Calculated properties

tetragonal Tl<sub>2</sub>Li<sub>5</sub>Sb (I4/mmm) | r2SCAN meta-GGA | volume 19.3 A^3/atom
tetragonal AlZn<sub>2</sub>CuS<sub>4</sub> (I-42m) | HSE06 hybrid DFT | volume 19.3 A^3/atom
triclinic FeCuLi₂F₆ (P1) | r2SCAN+U | volume 10.5 A^3/atom
rhombohedral In<sub>2</sub>MnNiO<sub>6</sub> (R3) | r2SCAN+U | volume 10.9 A^3/atom
rhombohedral RuO<sub>4</sub> (R3c) | r2SCAN+rVV10 | volume 14.9 A^3/atom
orthorhombic YO<sub>4</sub>N (Pmmn) | r2SCAN+D4 | volume 11.5 A^3/atom
Ti4CNF4 (P2/m) | DFT (PBEsol) | volume 11.8 A^3/atom
monoclinic Sr<sub>2</sub>GeS<sub>4</sub> (P2<sub>1</sub>/m) | r2SCAN+rVV10 | volume 24.8 A^3/atom
glaserite-type MoTl<sub>2</sub>O<sub>4</sub> (P-3m1) | r2SCAN+rVV10 | volume 19.0 A^3/atom; vs measured: volume 19.68 Å³/atom (350 K, diffraction)
GeCl2 (P41212) | optB86b-vdW | volume 27.6 A^3/atom
Ra7BaPt (I4mm) | r2SCAN meta-GGA | volume 64.9 A^3/atom
hexagonal CuMn<sub>2</sub>Ba<sub>2</sub>As<sub>3</sub> (P6<sub>3</sub>/mmc) | r2SCAN meta-GGA | volume 25.1 A^3/atom
Li3FeF6 (C2) | r2SCAN+U | volume 10.2 A^3/atom
triclinic SnS (P1) | r2SCAN meta-GGA | volume 26.5 A^3/atom; vs measured: SnS (Pnma): volume 24.31 Å³/atom (diffraction)
BaMgGa (P-62m) | r2SCAN meta-GGA | volume 30.4 A^3/atom
MnZrN2 (P2/c) | r2SCAN meta-GGA | volume 11.7 A^3/atom
trigonal PtTm<sub>2</sub>O<sub>2</sub>Se<sub>2</sub>Cl<sub>2</sub> (P-3m1) | vdW-DF-cx | volume 20.0 A^3/atom
KAsO2 (Pbcm) | r2SCAN+rVV10 | volume 17.3 A^3/atom; vs measured: volume 18.03 Å³/atom (diffraction)
SrCa3Zr4O12 (P42mc) | DFT (PBEsol) | volume 13.1 A^3/atom
Tl2MgSiSe4 (P4/nbm) | r2SCAN+rVV10 | volume 26.4 A^3/atom
cubic In<sub>6</sub>MgCa (Fm-3m) | r2SCAN meta-GGA | volume 25.0 A^3/atom
orthorhombic MgSrHF<sub>3</sub> (Cmc2<sub>1</sub>) | r2SCAN meta-GGA | volume 13.3 A^3/atom
tetragonal Hg<sub>3</sub>PtBa<sub>4</sub> (P4/mmm) | r2SCAN+rVV10 | volume 32.7 A^3/atom
monoclinic HfK<sub>4</sub>Te<sub>3</sub>Cl<sub>2</sub> (C2/m) | r2SCAN+rVV10 | volume 32.8 A^3/atom